DFT results

PET-OMat-S (machine-learned potential) predicts that MgAl2O4 [R3m] has a V/N of 9.7 Å³ per atom. Experiment gives MgAl2O4 (Fd-3m) a volume of 9.45 Å³/atom (diffraction).
PBEsol predicts that intermetallic RhCo3Ag3Cu [P-4m2, tetragonal] (-1.5% (110) biaxial strain) has a net magnetic moment μ of 0.73 Bohr magnetons per atom.
PET-OMAD-S (machine-learned potential) predicts that the zirconium vanadium nitride ZrV2N [Cmmm, orthorhombic] (remark: without LO-TO splitting) has a highest optical phonon frequency at Γ of 637 1/cm.
rev-vdW-DF2 predicts that GeSiC3 [R3m] has a V/N of 10.6 Å³ per atom.
LDA predicts that the calcium phosphide Ca5P8 [C2/m, monoclinic] (-1% (001) biaxial strain) has an average electron effective mass of 0.47 m0.
r2SCAN gives Sc4RhCo2Zn [R-3m] a crystallographic density Dx of 5.984 g/cm3 and an average nearest-neighbour interatomic distance of 2.739 Å.
r2SCAN predicts that Ba4O3S [P-43m, cubic] has a ΔHf of -2.52 eV atom⁻¹.
LDA predicts that MoSe2 [C2/m] (+2.25% biaxial strain in the (100) plane) has an elastic strain energy of 11.27 meV per atom and an average in-plane normal stress (+ tensile, − compressive) of 3.964 GPa.
TPSS predicts that the strontium bismuth titanium oxide SrBi2TiO6 [R3, rhombohedral] (remark: doubtful: it includes the strain energy of another functional's geometry) has a ΔHf of -2.13 eV atom⁻¹.
HSE06 predicts that Cs2InCrBr6 [Fm-3m] (remark: not the ground state) has a largest atomic spin magnetic moment of 3.090 Bohr magnetons and a hole effective mass mh* harmonically averaged over directions of 0.239 m0.
HSE06 gives CMoNTa [P3m1, trigonal] a theoretical energy gap of 0.00 eV.
r2SCAN gives the indium gallium sulfide InGa3S4 [R3m, rhombohedral] an average electron effective mass of 0.22 m0.
HSE06 predicts that 2H-BaNiO3 [P63/mmc, hexagonal] (-1% (0001) biaxial strain) (remark: doubtful) has a hole effective mass mh* harmonically averaged over directions of 3.523 m0.
r2SCAN+D3(BJ) gives intermetallic LaCdGa [P63/mmc, hexagonal] a V/N of 25.2 Å³ per atom.
HSE06 predicts that intermetallic Fe5Pt4Ni [P4/mmm, tetragonal] has a V/N of 13.8 Å³ per atom.
MACE-MPA-0 (machine-learned potential) predicts that the lanthanum gallium oxide LaGaO [P4/nmm, tetragonal] has a second-order elastic constant C11 of 88.05 GPa, a second-order elastic constant C12 of 22.63 GPa, a second-order elastic constant C13 of 25.96 GPa, a second-order elastic constant C33 of 57.19 GPa and a second-order elastic constant C44 of -37.62 GPa.